According to PBEsol, CaNi₂AlAs [I4̄m2] has a DOS within ~0.2 eV of E_F of 0.537 states/eV per atom.
At the HSE06 level, WSn₂ [Fddd] shows an average volume per atom of 20.6 Å³/atom.
At the r2SCAN-L level, LaRhSi₂ [Cmcm] (+2% uniaxial strain along [010], other dimensions held) shows a DOS within ~0.2 eV of E_F of 0.536 states/eV per atom.
At the r2SCAN+D4 level, C₉H₁₁ClN₂O [P1̄] (at 2 GPa) (remark: doubtful) shows a m_e* of 4.95 m₀.
At the HISS level, Ni₅GeAs [P4/mmm] shows a DOS within ~0.2 eV of E_F of 0.324 states/eV per atom.
According to PBEsol, Cs₂NbI₆ [Fm3̄m] (-2.4% biaxial strain in the (110) plane) has a strain energy E_s of 3.871 meV per atom and an average in-plane stress (tensile positive) of -0.656 GPa.
At the r2SCAN-L level, Ta₄ReTe₁₀ [Cm] shows a DOS within ~0.4 eV of E_F of 0.496 states/eV per atom.
According to PBEsol, V₃C [Pnma] has a K_0 of 250 GPa.
At the r2SCAN level, IrSn₂ [Fm3̄m] (+0.8% biaxial strain in the (001) plane) shows a ρ of 10.95 g/cm^3, a nearest-neighbor distance averaged over all atoms of 2.767 angstrom, a minimum first-shell distance around Ir of 2.767 angstrom, a longest Ir–neighbour distance in the first coordination sphere of 2.767 angstrom and an out-of-plane strain ε_⊥ for the (001) orientation of -0.913 %.
According to PBEsol, Li₂MnBr₅ [Cm] (remark: doubtful) has a harmonic average of the effective mass of holes over crystal directions of 1.808 m₀.
As measured, YB12 (Fm-3m) has a volume of 8.11 Å³/atom (diffraction). At the SevenNet-0 (machine-learned potential) level, YB12 [Fm-3m] shows an average volume per atom of 8.1 Å³/atom.
According to PBEsol, YNiIn [C2/m] has a formation energy per atom of -0.52 eV per atom.